Simulation summary

Formula  Space group  Method  Remark  Formation energy [eV per atom]  experimental value
B1 carborundum  -  DFT (PBE)  doubtful: it includes the strain energy of another functional's geometry  0.52  SiC (phase not stated): formation enthalpy = -65.3 kJ/mol (298 K, marked uncertain)
Ti₂ZrVSi₄  Pmmm, orthorhombic  revTPSS  -  -0.56  -
CSi2  Imm2  DFT (PBE)  -  0.09  -
marcasite-type ruthenium diantimonide  -  DFT (r2SCAN)  -  -0.29  formation enthalpy = -50.39 kJ/mol (powder, high-temperature direct synthesis calorimetry)
Nb5C2N3  R-3m  WC  doubtful: it includes the strain energy of another functional's geometry  -0.98  -
YSc4GaN6  Cm  AM05  doubtful: it includes the strain energy of another functional's geometry  -1.80  -
YAl3O6  R3  SCAN  -  -3.48  -
AuCuV₂Te₄  P6̄m2, hexagonal  PET-OMat-S (machine-learned potential)  -  -0.10  -